First-principles data

Calculations on a (100)-oriented V3O4 surface (space group I4/mmm) with r²SCAN yield a surface energy σ of 1.10 J m-2.
Calculations on a (041)-oriented VCr2C surface (space group Cmcm) (nonmagnetic calculation) with r²SCAN yield a surface energy σ of 3.18 J m-2.
Measurements on KMgSb (P4/nmm) find a volume of 31.65 Å³/atom (diffraction). With r2SCAN+rVV10, we obtain for KMgSb (space group P4/nmm) a volume of 31.4 Å³ per atom.
With r²SCAN, we obtain for a (010)-oriented Tl2W2O7 surface (space group P21/c) an E_vac − E_VBM of 5.93 eV.
Calculations on Ti2RuCu2 (space group I4/mmm) with DFT-LDA yield a calculated VBM–CBM gap of 0.00 eV.
With r²SCAN, we obtain for ZnTi2Te4 (space group C2/m) a density ρ of 6.26 g/cm3, an energy relative to competing phases of 93 meV per atom, a cohesive energy (E_coh) of 3.53 eV atom⁻¹ and a total DOS at the Fermi energy of 0.26 per eV per atom.
Calculations on a (01-12)-oriented Ta3B surface (space group R-3c) with r²SCAN yield an E_vac − EF of 3.28 eV.
With r2SCAN+rVV10, we obtain for Mn2NbGa (space group Fm-3m) an enthalpy of formation of -0.21 eV atom⁻¹.
With r²SCAN, we obtain for Co3Pd5 (space group P4/mmm) a shear modulus of elasticity of 65 GPa and a modulus of elasticity in tension of 175 GPa.
Calculations on La2Co4Cu5Ag (space group Pmmm) with r²SCAN yield a calculated VBM–CBM gap of 0.00 eV.
With r²SCAN, we obtain for Y2MoN4 (space group P21) an enthalpy of formation of -1.28 eV atom⁻¹.
Calculations on MnNbP2O6 (space group P1) with r2SCAN+U+rVV10 yield a volume of 12.8 Å³ per atom.
Calculations on Y12Fe5Pb (space group Immm) with r²SCAN yield a volume of 25.8 Å³ per atom.
With r²SCAN, we obtain for C15 LaPt2 (space group Fd-3m) an exothermicity of the N2 uptake reaction of 3.03 eV per molecule and a N2 uptake by weight in the first reaction step of 0.4 %.
Calculations on La2MoN3 (space group P21/m) with r²SCAN yield an enthalpy of formation of -1.23 eV atom⁻¹.
Calculations on La2NiCuAl6 (space group I41md) with r²SCAN yield a magnetic moment of 0.00 μB/atom.